* ScBa2TaO6 [Pmm2]: DFT-HSE06 calculated bandgap energy 2.7 eV [lab value: ScBa2TaO6 (Fm-3m): band gap = 4.66 eV (powder, diffuse reflectance)]
* GeSn2ZnO4 [Imm2, #44], under 3 GPa pressure: HSE06@PBE calculated bandgap energy 1.6 eV